Relaxed structures from a DFT study of Ir on Ba's site in BaTiO3 (R3m)

They can include metastable forms and reference structures, such as a clean host or a free molecule. Learned potentials proposed many of the starting structures, and made any amorphous part.

A periodic cell (Ba25IrO78Ti26, charge +5), relaxed in r2SCAN:
130
Lattice="-2.8399 11.4772 -4.6628 -8.5196 -1.6396 -9.3255 -5.6797 6.5584 9.3255" pbc="T T T"
O -9.949 4.115 -11.583
O -9.915 8.981 -11.498
Ti -11.379 9.796 -10.62
O -8.509 3.099 -9.257
Ba -8.529 8.185 -9.294
O -7.084 10.651 -9.251
O -9.966 5.723 -9.211
O -11.355 8.172 -9.234
O -12.812 10.679 -9.231
O -9.898 10.673 -9.225
O -14.195 13.098 -9.247
Ti -11.365 6.577 -8.254
Ti -8.593 11.484 -8.215
Ti -8.631 1.761 -7.968
O -9.977 2.432 -6.971
O -7.112 2.353 -7.027
Ba -8.521 4.957 -6.988
Ba -11.357 9.85 -7.002
Ba -5.728 9.798 -6.972
O -8.522 0 -6.876
O -11.378 4.878 -6.856
O -5.694 4.858 -6.893
O -9.922 7.399 -6.884
O -7.13 7.393 -6.893
O -8.522 9.817 -6.889
O -12.752 12.32 -6.892
O -9.943 12.307 -6.914
Ti -5.6 3.306 -5.86
Ti -8.527 8.204 -5.911
Ti -11.393 13.138 -5.898
Ti -11.456 3.33 -5.826
O -5.137 11.431 -4.752
Ba -5.713 6.52 -4.666
Ba -11.327 6.607 -4.685
Ba -14.184 11.489 -4.666
Ba -8.529 1.628 -4.608
O -5.675 1.597 -4.567
O -9.914 4.091 -4.587
O -7.14 4.066 -4.602
O -4.27 4.093 -4.596
O -8.508 6.526 -4.565
O -12.782 9.033 -4.607
O -7.024 9.111 -4.562
O -11.348 11.445 -4.564
Ba -8.543 11.468 -4.645
O -12.793 13.955 -4.56
O -9.87 13.956 -4.564
O -4.279 8.873 -4.481
O -9.974 9.023 -4.535
O -15.574 13.892 -4.535
Ti -8.513 4.888 -3.623
Ti -2.814 4.912 -3.551
Ti -11.356 9.87 -3.576
Ti -14.271 14.749 -3.581
Ti -5.587 9.657 -3.484
Ba -14.198 8.284 -2.359
Ba -11.383 3.258 -2.268
Ba -5.73 3.285 -2.32
O -9.994 5.725 -2.299
O -4.31 5.769 -2.255
Ba -8.493 8.217 -2.331
Ba -2.822 8.186 -2.29
O -7.113 10.73 -2.277
Ba -11.384 13.122 -2.322
Ba -5.675 13.07 -2.312
O -4.19 0.83 -2.199
O -8.528 3.256 -2.228
O -2.854 3.308 -2.234
O -7.085 5.749 -2.237
O -11.467 8.098 -2.176
O -5.702 8.207 -2.241
O -4.253 10.64 -2.196
O -12.811 10.674 -2.243
O -9.927 10.664 -2.245
O -14.198 13.078 -2.224
O -8.519 13.113 -2.246
O -12.741 15.591 -2.22
O -13.039 5.781 -1.916
Ti -14.196 11.501 -1.259
Ti -8.51 11.477 -1.269
Ti -2.994 1.775 -1.191
Ti -11.175 6.515 -1.217
Ti -5.692 6.476 -1.221
O -1.062 2.179 -0.067
Ba -8.515 4.908 0.042
Ba -2.876 4.98 0.026
Ba -5.683 9.843 0.01
Ba -11.338 9.88 0.007
Ba -8.548 14.717 0.03
O -4.132 2.418 0.1
O -11.322 4.901 0.073
O -5.659 4.905 0.071
O -10.082 7.352 0.071
O -7.183 7.382 0.093
O -4.244 7.398 0.102
O -8.534 9.793 0.076
O -12.773 12.291 0.097
O -9.979 12.31 0.102
O -7.089 12.321 0.09
O -11.356 14.724 0.085
O -13.583 5.203 0.594
Ti -11.378 13.122 1.066
Ti -5.681 13.128 1.058
Ti -5.804 3.32 1.218
Ti -8.447 8.258 1.153
Ba -5.706 6.584 2.307
Ba -8.52 11.5 2.318
O -7.064 4.096 2.382
Ba -11.368 6.524 2.381
O -8.524 6.516 2.441
O -9.987 9.011 2.421
O -7.134 9.018 2.39
O -4.307 9.051 2.411
O -5.715 11.465 2.426
O -9.902 14.022 2.439
O -7.176 14.068 2.425
O -4.231 4.128 2.459
O -8.663 16.712 2.831
Ti -5.629 9.893 3.413
Ti -8.637 4.95 3.477
Ti -8.553 14.668 3.569
Ba -8.541 8.204 4.659
O -5.647 8.172 4.735
O -8.521 13.096 4.719
O -7.029 5.737 4.806
O -4.24 5.737 4.829
O -7.161 10.669 4.76
Ti -5.678 6.608 5.667
O -7.079 7.461 7.003
Ir -6.134 6.865 8.586

A periodic cell (Ba11IrO36Ti12, charge +5), relaxed in r2SCAN with forces of up to 0.11 eV/Å left:
60
Lattice="-5.6797 6.5584 -4.6628 2.8399 8.198 4.6628 5.6797 6.5584 -4.6628" pbc="T T T"
Ba 0.008 9.852 -6.99
O 2.874 9.698 -6.862
O -1.485 12.206 -6.891
O 1.418 12.215 -6.918
O -0.025 14.664 -6.867
O 1.386 17.153 -6.88
Ti -0.04 13.083 -5.979
Ti -2.655 8.238 -5.855
Ti 2.619 8.2 -5.83
O 2.768 6.431 -4.554
Ba -0.062 6.553 -4.637
O 4.438 8.704 -4.637
O -1.505 8.963 -4.64
O 1.428 8.962 -4.589
Ba -2.866 11.429 -4.632
O -0.004 11.366 -4.577
Ba 2.83 11.479 -4.638
O -1.438 13.867 -4.566
O 1.452 13.908 -4.591
O 4.234 13.933 -4.6
O 2.756 16.403 -4.575
O 2.724 20.707 -4.341
Ti 2.768 14.759 -3.613
Ti 0.109 9.91 -3.475
Ti 2.632 5.076 -3.342
Ti 5.655 9.975 -3.301
Ba -0.077 3.411 -2.4
Ba -2.897 8.141 -2.341
Ba 2.831 8.194 -2.292
O -1.405 10.554 -2.302
O 1.399 10.601 -2.295
O 4.239 10.572 -2.301
Ba 0.014 13.105 -2.322
Ba 5.652 13.119 -2.285
O 1.363 15.529 -2.292
O 4.289 15.539 -2.271
O -0.017 17.939 -2.311
O -1.434 5.735 -2.247
O 1.369 5.717 -2.242
O -0.02 8.123 -2.243
O -2.88 12.932 -2.245
O 2.845 13.045 -2.244
Ti -2.619 11.391 -1.289
Ti -0.16 6.636 -1.182
Ti 2.804 11.593 -1.115
Ir -0.023 0.806 -0.571
O 1.225 2.143 -0.01
Ba 0.034 9.814 0.048
Ba 5.608 9.764 0.039
O -1.4 12.167 0.04
O 1.447 12.245 0.02
O 4.321 12.224 0.044
O -0.015 4.759 0.102
O 1.389 7.329 0.108
O 0.008 14.651 0.068
O 2.824 9.708 0.167
Ti 2.82 8.057 1.01
Ti -0.143 13.188 1.104
O 4.051 8.916 2.639
O 1.577 8.924 2.659

A periodic cell (Ba25IrO78Ti26, charge +5), relaxed in r2SCAN:
130
Lattice="-2.8399 11.4772 -4.6628 -8.5196 -1.6396 -9.3255 -5.6797 6.5584 9.3255" pbc="T T T"
O -9.945 4.163 -11.563
O -9.935 9.046 -11.528
Ti -11.361 9.877 -10.642
Ba -8.53 8.247 -9.301
O -8.522 3.17 -9.221
O -9.947 5.765 -9.215
O -11.35 8.182 -9.204
O -12.783 10.685 -9.233
O -9.886 10.705 -9.218
O -7.084 10.688 -9.218
O -14.171 13.115 -9.231
Ti -11.352 6.606 -8.239
Ti -8.54 11.519 -8.233
Ti -8.509 1.828 -7.953
O -7.09 2.444 -6.957
Ba -8.513 4.999 -6.957
Ba -11.335 9.878 -6.993
O -8.529 0.023 -6.852
O -9.948 2.458 -6.945
O -11.341 4.905 -6.868
O -5.672 4.899 -6.878
O -12.807 7.409 -6.864
O -9.893 7.432 -6.863
O -7.087 7.414 -6.9
O -8.494 9.838 -6.857
Ba -5.689 9.868 -6.939
O -12.733 12.346 -6.891
O -9.938 12.349 -6.879
Ti -11.398 3.353 -5.86
Ti -8.524 8.251 -5.879
Ti -11.363 13.164 -5.903
Ti -5.562 3.371 -5.816
Ba -14.149 11.526 -4.652
Ba -8.496 1.669 -4.595
O -9.897 4.132 -4.571
O -7.116 4.138 -4.57
O -4.258 4.14 -4.569
Ba -11.329 6.625 -4.645
Ba -5.705 6.576 -4.633
O -12.751 9.062 -4.57
Ba -8.578 11.527 -4.627
O -15.597 13.903 -4.595
O -12.807 13.983 -4.552
O -5.668 1.641 -4.549
O -8.509 6.562 -4.546
O -6.948 9.034 -4.541
O -9.93 9.066 -4.521
O -11.351 11.475 -4.54
O -5.73 11.453 -4.53
O -2.932 10.937 -4.307
Ti -8.501 4.941 -3.59
Ti -11.339 9.905 -3.552
Ti -14.246 14.826 -3.612
Ti -2.814 5.043 -3.549
Ti -5.893 10.043 -3.335
Ba -14.201 8.417 -2.404
Ba -11.311 3.308 -2.303
Ba -5.704 3.341 -2.305
Ba -8.505 8.236 -2.298
O -5.606 8.22 -2.281
Ba -2.814 8.272 -2.288
Ba -11.398 13.178 -2.314
Ba -5.697 13.166 -2.271
O -4.195 0.848 -2.235
O -2.786 3.23 -2.177
O -8.507 3.293 -2.214
O -9.998 5.765 -2.248
O -7.069 5.804 -2.213
O -4.277 5.773 -2.226
O -11.42 8.148 -2.179
O -12.807 10.717 -2.215
O -9.936 10.693 -2.197
O -7.148 10.683 -2.22
O -4.289 10.661 -2.21
O -14.205 13.115 -2.21
O -8.523 13.103 -2.211
O -12.738 15.628 -2.212
O -12.957 5.724 -1.985
Ti -5.66 6.613 -1.259
Ti -14.204 11.569 -1.232
Ti -3.051 1.723 -1.115
Ti -11.156 6.633 -1.128
Ti -8.651 11.598 -1.132
Ir -14.209 5.795 -0.543
O -1.238 2.219 0.039
Ba -8.497 4.951 0.033
Ba -2.854 4.994 0.023
O -12.976 7.128 0.047
Ba -11.361 9.91 0.045
Ba -8.531 14.775 0.005
O -7.049 2.516 0.123
O -4.205 2.494 0.114
O -11.312 4.914 0.098
O -5.664 4.918 0.119
O -9.994 7.41 0.101
O -7.136 7.443 0.105
O -4.228 7.418 0.11
O -8.53 9.831 0.134
Ba -5.658 9.876 0.057
O -12.747 12.339 0.123
O -9.927 12.329 0.109
O -7.06 12.327 0.084
O -11.336 14.746 0.127
Ti -5.634 13.142 1.042
Ti -11.423 13.205 1.148
Ti -5.783 3.388 1.176
Ti -8.423 8.298 1.171
Ba -5.679 6.614 2.329
O -7.077 4.137 2.425
Ba -11.356 6.572 2.381
O -8.516 6.556 2.447
O -7.1 9.046 2.44
Ba -8.5 11.522 2.357
O -5.663 11.456 2.441
O -7.064 13.931 2.379
O -8.492 16.345 2.392
O -4.213 4.155 2.462
O -9.963 9.055 2.461
O -9.907 14.022 2.541
Ti -8.336 14.75 3.327
Ti -8.59 4.99 3.449
Ti -5.621 9.908 3.439
Ba -8.511 8.26 4.708
O -7.08 5.8 4.8
O -4.226 5.789 4.779
O -7.153 10.754 4.77
O -8.562 13.194 4.792
O -5.672 8.182 4.86
Ti -5.668 6.512 5.699
O -6.913 7.359 7.331

A periodic cell (Ba25IrO78Ti26, charge +4, atomic moments summing to 0.9 μB), relaxed in r2SCAN:
130
Lattice="-2.8399 11.4772 -4.6628 -8.5196 -1.6396 -9.3255 -5.6797 6.5584 9.3255" pbc="T T T"
Ir -10.834 9.605 -13.083
O -9.885 4.125 -11.518
O -9.84 9.098 -11.493
Ti -11.334 9.866 -10.192
O -12.768 10.67 -9.355
O -11.368 8.248 -9.276
O -8.449 3.188 -9.246
O -9.952 5.768 -9.2
Ba -8.48 8.211 -9.232
O -9.99 10.698 -9.242
O -7.149 10.676 -9.227
O -14.183 13.131 -9.202
Ti -11.339 6.461 -8.127
Ti -8.392 11.572 -8.115
Ti -8.669 1.767 -7.98
O -8.347 -0.113 -7.255
O -7.095 2.381 -6.985
Ba -5.677 9.9 -6.979
O -9.886 2.433 -6.865
O -11.331 4.934 -6.898
O -5.699 4.876 -6.878
Ba -8.501 4.961 -6.94
O -12.789 7.427 -6.87
O -9.912 7.423 -6.889
O -7.12 7.414 -6.874
O -8.537 9.827 -6.88
Ba -11.35 9.861 -6.897
O -12.74 12.307 -6.894
O -9.967 12.326 -6.87
Ti -5.626 3.306 -5.859
Ti -8.502 8.225 -5.889
Ti -11.333 13.141 -5.899
Ti -11.496 3.323 -5.72
O -4.358 8.959 -4.663
O -5.696 1.641 -4.554
Ba -8.507 1.673 -4.56
O -7.133 4.097 -4.575
O -4.246 4.135 -4.575
Ba -11.344 6.604 -4.637
Ba -5.692 6.563 -4.644
Ba -14.192 11.47 -4.617
Ba -8.512 11.504 -4.636
O -5.737 11.47 -4.598
O -12.881 14.001 -4.598
O -9.918 4.126 -4.534
O -8.518 6.537 -4.538
O -9.984 9.04 -4.508
O -12.766 9.057 -4.52
O -7.089 9.059 -4.546
O -11.368 11.47 -4.518
O -9.928 13.96 -4.535
O -15.888 14.362 -4.402
Ti -8.489 4.914 -3.58
Ti -2.836 4.954 -3.564
Ti -5.675 9.888 -3.642
Ti -11.351 9.882 -3.547
Ti -14.013 14.699 -3.337
O -3.881 10.709 -2.613
O -12.703 5.741 -2.39
O -4.285 0.819 -2.278
Ba -5.649 3.304 -2.295
Ba -14.207 8.216 -2.305
Ba -8.477 8.235 -2.311
Ba -2.849 8.162 -2.253
O -14.205 13.147 -2.274
Ba -11.289 13.12 -2.273
Ba -5.669 13.107 -2.292
O -12.767 15.574 -2.3
O -2.85 3.248 -2.216
Ba -11.396 3.305 -2.234
O -8.511 3.264 -2.215
O -9.913 5.728 -2.179
O -7.052 5.776 -2.223
O -4.265 5.768 -2.212
O -5.634 8.212 -2.202
O -12.788 10.71 -2.188
O -9.872 10.672 -2.209
O -7.018 10.697 -2.195
O -8.483 13.086 -2.206
O -11.451 8.139 -2.076
Ti -11.198 6.51 -1.224
Ti -5.671 6.591 -1.248
Ti -14.169 11.414 -1.17
Ti -8.476 11.491 -1.226
Ti -2.726 1.732 -1.098
O -14.165 5.683 -0.422
Ba -2.879 4.953 0.035
Ba -8.539 14.778 0.033
O -4.286 2.47 0.099
O -1.513 2.589 0.091
Ba -8.44 4.928 0.062
O -5.67 4.902 0.131
O -10.016 7.353 0.124
O -7.147 7.404 0.11
O -4.223 7.433 0.145
O -8.51 9.803 0.119
Ba -5.68 9.845 0.061
Ba -11.298 9.89 0.051
O -12.771 12.321 0.113
O -9.962 12.316 0.115
O -11.374 14.73 0.103
O -11.708 5.089 0.188
O -7.06 12.343 0.154
Ti -5.669 3.294 1.099
Ti -8.474 8.223 1.136
Ti -11.352 13.141 1.096
Ti -5.791 13.217 1.234
O -7.103 4.116 2.447
O -4.185 4.118 2.45
O -8.507 6.547 2.435
Ba -5.673 6.588 2.385
O -7.081 9.049 2.42
Ba -8.517 11.513 2.368
O -5.657 11.471 2.443
O -9.905 13.952 2.422
O -8.536 16.357 2.358
Ba -11.266 6.596 2.473
O -9.965 9.051 2.451
O -7.048 13.988 2.468
Ti -5.662 9.858 3.446
Ti -8.375 5.008 3.53
Ti -8.669 14.882 3.463
O -7.132 5.736 4.717
O -4.245 5.73 4.715
Ba -8.487 8.244 4.709
O -5.679 8.165 4.762
O -7.119 10.69 4.788
O -8.478 13.126 4.799
Ti -5.643 6.7 5.967
O -7.117 7.42 7.022

A periodic cell (Ba11IrO36Ti12, charge +4, atomic moments summing to 0.9 μB), relaxed in r2SCAN with forces of up to 0.21 eV/Å left:
60
Lattice="-5.6797 6.5584 -4.6628 2.8399 8.198 4.6628 5.6797 6.5584 -4.6628" pbc="T T T"
Ir 0.688 13.182 -8.457
O -0.878 12.493 -7.671
Ba 0.023 9.865 -6.974
O 2.794 9.858 -6.987
O 0.143 14.613 -7.026
O 1.523 12.376 -6.903
O -2.849 9.844 -6.838
Ti -2.736 8.241 -5.848
Ti 2.998 8.123 -5.75
Ti 0.082 13.188 -5.504
O -0.028 11.493 -4.666
O -1.422 13.893 -4.711
Ba 0.004 6.575 -4.635
O -4.65 8.339 -4.603
O 4.114 9.018 -4.629
O 1.318 9.055 -4.59
Ba -2.814 11.507 -4.574
Ba 2.892 11.49 -4.597
O 4.216 13.933 -4.582
Ba 0.021 16.405 -4.62
O -1.535 9.042 -4.533
O 1.376 13.944 -4.514
O 2.833 16.398 -4.494
O -3.052 6.601 -4.446
Ti 0.089 9.781 -3.499
Ti 2.997 14.855 -3.471
Ti 5.646 9.933 -3.395
Ti -2.631 4.834 -3.338
O -4.276 10.591 -2.382
Ba 5.683 13.146 -2.359
O -1.396 15.547 -2.399
Ba 0.048 3.237 -2.252
O -1.378 5.688 -2.311
O 1.509 5.765 -2.26
O 0.012 8.196 -2.29
Ba 2.902 8.171 -2.313
O 1.42 10.649 -2.295
O 4.293 10.592 -2.28
O 4.231 15.563 -2.274
Ba -2.726 8.32 -2.167
O 2.84 13.023 -2.209
Ba -0.035 13.157 -2.199
O -1.476 10.821 -2.072
O 1.371 15.576 -2.142
Ti 0.179 6.593 -1.179
Ti 2.771 11.485 -1.2
Ti -2.86 11.717 -1.177
O 0.055 4.768 0.025
O 1.361 7.343 0.001
Ba 0.025 9.82 0.032
O 6.925 12.201 -0.022
O 1.351 12.291 0.035
O 5.575 14.73 0.005
O 2.82 9.795 0.058
O 4.221 12.285 0.089
O -1.755 12.854 0.141
Ti 5.614 13.084 0.96
Ti 2.879 8.329 1.289
O 2.759 6.567 2.312
O 1.412 9.049 2.368

A periodic cell (Ba11IrO36Ti12, charge +4, atomic moments summing to 0.9 μB), relaxed in r2SCAN with forces of up to 0.13 eV/Å left:
60
Lattice="-5.6797 6.5584 -4.6628 2.8399 8.198 4.6628 5.6797 6.5584 -4.6628" pbc="T T T"
O 2.806 9.819 -6.979
Ba 0.056 9.808 -6.902
O -1.511 12.206 -6.868
O 1.388 12.278 -6.859
O -0.009 14.752 -6.883
O 1.468 17.345 -6.782
Ti -0.032 13.078 -6.043
Ti -2.723 8.326 -5.855
Ba 0 16.31 -4.66
O -1.477 8.917 -4.624
O 1.384 8.961 -4.577
O 4.234 9.047 -4.623
O -0.021 11.354 -4.563
Ba 2.837 11.432 -4.633
Ba -2.849 11.46 -4.589
O 4.261 13.927 -4.603
O 1.502 13.963 -4.565
O 2.852 16.447 -4.55
O 5.269 6.573 -4.234
Ti 5.643 9.721 -3.659
Ti 0.136 9.809 -3.525
Ti 2.821 14.689 -3.471
Ti -2.749 4.774 -3.342
Ti 2.613 5.027 -3.33
Ba 0.173 12.99 -2.464
Ba 2.864 8.183 -2.359
O 0.033 17.996 -2.358
O -1.484 5.724 -2.311
O 1.355 5.68 -2.263
Ba -2.911 8.126 -2.348
O -1.401 10.591 -2.26
O 1.434 10.601 -2.267
O 2.865 13.092 -2.266
Ba 5.674 13.07 -2.318
O 1.359 15.549 -2.258
O -0.017 8.091 -2.227
O 4.218 10.652 -2.232
O 4.272 15.554 -2.242
O -2.759 13.205 -2.09
Ti -2.694 11.208 -1.208
Ti 2.938 11.433 -1.209
Ti 5.733 16.18 -1.166
Ti -0.099 6.612 -1.093
Ir -2.051 14.286 -0.677
O -0.294 14.686 -0.075
Ba 0.032 9.801 0.045
Ba 2.796 14.722 0.013
O 1.421 2.529 0.053
O -0.033 4.881 0.076
O 1.421 7.332 0.065
O 4.209 7.381 0.112
O 2.838 9.817 0.072
O 4.33 12.249 0.067
O 1.298 12.323 0.065
O -1.709 12.45 0.11
O 5.604 14.658 0.065
Ti 2.811 8.208 0.996
O 1.342 8.992 2.365
Ba 2.813 11.399 2.377
O 4.13 8.951 2.516

A periodic cell (Ba11IrO36Ti12, charge +7, net moment 2 μB), relaxed in HSE06 with forces of up to 0.12 eV/Å left:
60
Lattice="-5.6797 6.5584 -4.6628 2.8399 8.198 4.6628 5.6797 6.5584 -4.6628" pbc="T T T"
O 0.122 14.034 -7.826
O 1.45 17.246 -6.937
O 1.414 12.036 -6.838
O -1.44 12.227 -6.781
Ti 2.876 8.115 -5.751
Ti -0.031 12.746 -5.803
Ba 2.818 11.386 -4.655
O 1.417 13.904 -4.705
O 4.206 13.943 -4.659
O 1.758 19.236 -4.726
O -3.535 6.582 -4.642
O -1.407 8.925 -4.606
O 4.499 8.929 -4.626
O 1.419 9.039 -4.571
O -0.048 11.422 -4.578
O 2.772 16.319 -4.626
O 2.81 6.624 -4.495
O -1.385 14.031 -4.549
Ti 2.722 14.512 -3.655
Ti 5.644 10.152 -3.559
Ti 0.019 9.667 -3.533
Ti 2.681 5.129 -3.413
Ba -0.011 3.396 -2.396
Ba -2.937 8.067 -2.447
O 4.351 10.57 -2.374
O 2.834 13.099 -2.366
O -2.731 3.255 -2.302
O -1.387 5.839 -2.333
O 0.022 8.214 -2.277
Ba 2.92 8.21 -2.321
O -1.473 10.646 -2.281
O 1.437 10.677 -2.277
Ba -0.083 13.124 -2.267
Ba 5.62 13.172 -2.291
O 1.35 15.509 -2.28
Ba 2.876 17.872 -2.297
O 0.095 17.972 -2.319
O 1.413 5.788 -2.241
O 4.535 15.607 -2.201
Ti -0.175 6.586 -1.294
Ti 0.143 16.49 -1.303
Ti 2.609 11.526 -1.216
Ti -2.729 11.095 -1.117
O -3.167 13.518 -0.712
Ir 0.334 0.837 -0.301
O 1.355 2.485 -0.084
O 1.438 12.354 -0.061
Ba 2.84 14.715 -0.062
Ba 2.816 4.945 0.015
O -0.019 5.006 0.029
Ba 0.027 9.735 0.042
O 2.86 9.926 0.026
Ba 5.654 9.909 -0.017
O -1.351 12.031 0.102
O 4.466 12.38 0.108
O 1.558 7.463 0.381
Ti 2.944 8.395 0.989
Ti -0.248 12.903 1.217
O 4.147 9.048 2.545
O 1.798 9.002 2.821

A periodic cell (Ba11IrO36Ti12, charge +6, net moment 1 μB), relaxed in HSE06 with forces of up to 0.17 eV/Å left:
60
Lattice="-5.6797 6.5584 -4.6628 2.8399 8.198 4.6628 5.6797 6.5584 -4.6628" pbc="T T T"
O 0.25 14.403 -7.433
Ba 0.028 9.794 -6.946
O 2.887 9.79 -6.925
O 1.456 12.073 -6.77
O 1.422 17.211 -6.822
Ti -2.663 8.405 -5.879
Ti 0.131 12.905 -5.707
O 4.693 8.535 -4.797
O -1.442 8.966 -4.689
O 1.385 13.892 -4.683
Ba -0.048 6.584 -4.649
Ir -5.191 7.348 -4.618
O 1.444 9.041 -4.555
O -4.18 9.074 -4.619
Ba -2.788 11.513 -4.628
O -0.004 11.466 -4.587
O -1.429 13.969 -4.563
O 4.229 13.951 -4.605
O 2.466 20.646 -4.593
Ba 2.924 11.441 -4.537
O 2.767 16.34 -4.522
O -3.454 6.63 -4.412
Ti 2.854 14.804 -3.588
Ti 0.245 9.816 -3.449
Ti 5.818 10.071 -3.379
Ti -2.958 4.735 -3.272
Ti 2.687 5.104 -3.317
O 4.372 10.437 -2.362
O 0.035 17.998 -2.398
Ba -0.022 3.29 -2.323
O 1.392 5.719 -2.287
O 4.187 5.653 -2.286
O -1.425 5.758 -2.268
O 0.005 8.128 -2.263
Ba -2.796 8.205 -2.296
Ba 2.964 8.193 -2.318
O -1.412 10.628 -2.273
O 1.41 10.59 -2.295
O -2.833 12.981 -2.258
Ba 5.66 13.087 -2.3
Ba 0.008 13.154 -2.259
O 4.182 15.541 -2.26
O 2.848 12.991 -2.238
O 1.252 15.504 -2.243
Ti -2.587 11.475 -1.293
Ti 5.667 16.13 -1.289
Ti -0.115 6.633 -1.209
Ti 2.818 11.647 -1.025
O 1.44 7.335 0.019
Ba 0.052 9.821 -0.002
Ba 5.621 9.782 0.028
O 4.324 12.243 0.015
O 1.459 12.324 0.038
O 5.589 14.699 0.035
O 0.012 4.866 0.089
O -1.388 12.184 0.111
O 2.846 9.748 0.162
Ti 2.741 8.133 1.017
O 1.195 8.906 2.276
O 3.873 9.031 2.882

A periodic cell (Ba11IrO36Ti12, charge +5), relaxed in HSE06 with forces of up to 0.20 eV/Å left:
60
Lattice="-5.6797 6.5584 -4.6628 2.8399 8.198 4.6628 5.6797 6.5584 -4.6628" pbc="T T T"
O 0.203 14.499 -7.399
Ba 0.043 9.804 -6.911
O 1.447 12.114 -6.834
O 1.394 17.183 -6.824
Ti -2.665 8.31 -5.895
Ti 0.16 12.944 -5.706
O 4.588 8.638 -4.734
O -1.47 8.932 -4.698
O 1.361 13.863 -4.715
Ba -0.03 6.574 -4.627
Ir -5.164 7.385 -4.639
O 1.454 9.024 -4.557
O -0.007 11.449 -4.613
Ba -2.801 11.488 -4.616
Ba 2.894 11.453 -4.574
O 4.253 13.949 -4.595
O -1.414 13.966 -4.574
Ba -0.042 16.319 -4.627
O 2.509 20.714 -4.62
O -3.334 6.686 -4.52
O 2.771 16.351 -4.521
Ti 2.942 14.843 -3.49
Ti -2.997 4.725 -3.359
Ti 0.237 9.799 -3.437
Ti 5.719 10.031 -3.363
Ti 2.693 5.065 -3.261
O 0.014 17.969 -2.42
O -2.8 3.268 -2.296
Ba -0.043 3.28 -2.318
O 4.131 5.618 -2.316
O 1.385 5.705 -2.258
O 0.025 8.142 -2.265
Ba -2.817 8.172 -2.286
Ba 2.954 8.174 -2.291
O 4.316 10.496 -2.325
O -1.42 10.594 -2.284
O 1.397 10.594 -2.308
O 2.844 13.019 -2.26
Ba -0.005 13.143 -2.269
Ba 5.688 13.099 -2.302
O 1.307 15.495 -2.267
O 4.183 15.537 -2.28
O -1.386 5.787 -2.237
O -2.838 12.939 -2.243
Ti -2.617 11.416 -1.305
Ti -0.136 6.61 -1.196
Ti 5.774 16.136 -1.164
Ti 2.844 11.649 -1.042
O 1.44 2.517 0.022
Ba 0.065 9.805 0.021
O 4.287 12.228 -0.017
O 1.441 12.34 0.028
O 5.575 14.683 0.021
O -0.012 4.859 0.106
O 1.471 7.347 0.077
O 2.843 9.756 0.15
O -1.398 12.173 0.102
Ti 2.778 8.147 1.044
O 1.23 8.924 2.324
O 3.957 9.036 2.807

A periodic cell (Ba11IrO36Ti12, charge +4, net moment 1 μB), relaxed in HSE06 with forces of up to 0.18 eV/Å left:
60
Lattice="-5.6797 6.5584 -4.6628 2.8399 8.198 4.6628 5.6797 6.5584 -4.6628" pbc="T T T"
O 0.176 14.476 -7.369
Ba 0.047 9.801 -6.931
O 2.889 9.812 -6.941
O 1.438 12.097 -6.83
O 1.383 17.186 -6.815
Ti -2.684 8.316 -5.878
Ti 0.185 12.952 -5.794
O 4.522 8.64 -4.745
O -1.443 8.937 -4.699
O 1.341 13.865 -4.748
O 2.682 6.499 -4.617
Ba -0.035 6.593 -4.627
Ir -5.175 7.348 -4.625
O 1.444 9.048 -4.557
O -4.207 9.077 -4.602
O -0.017 11.438 -4.611
Ba -2.801 11.484 -4.627
Ba 2.91 11.466 -4.588
O 4.242 13.958 -4.59
Ba -0.047 16.321 -4.617
O 2.482 20.631 -4.597
O -3.288 6.579 -4.491
O 2.746 16.371 -4.539
Ti 0.227 9.851 -3.477
Ti 2.945 14.868 -3.497
Ti 5.744 10.023 -3.366
Ti 2.697 5.108 -3.294
O 0.016 17.957 -2.4
Ba -0.024 3.288 -2.309
O 4.122 5.628 -2.285
O 1.387 5.702 -2.255
Ba -2.806 8.161 -2.32
Ba 2.948 8.196 -2.3
O 4.316 10.497 -2.312
O -1.427 10.581 -2.291
O 1.395 10.608 -2.299
Ba 5.684 13.125 -2.292
Ba 0.003 13.155 -2.295
O 1.295 15.492 -2.269
O 4.144 15.54 -2.303
O -1.369 5.786 -2.216
O 0.032 8.139 -2.25
O -2.834 12.919 -2.249
O 2.846 13.002 -2.244
Ti -2.617 11.404 -1.309
Ti -0.122 6.634 -1.202
Ti 2.856 11.635 -1.06
Ti 5.84 16.218 -1.145
Ba 0.073 9.799 0.021
O 4.297 12.222 -0.015
O 1.432 12.352 0.042
O -0.006 4.852 0.129
O 1.465 7.341 0.082
O 4.232 7.434 0.129
O -1.353 12.117 0.083
O 2.832 9.765 0.166
Ti 2.783 8.146 1.053
Ti -0.138 12.928 1.208
O 1.218 8.925 2.329
O 3.98 9.029 2.83
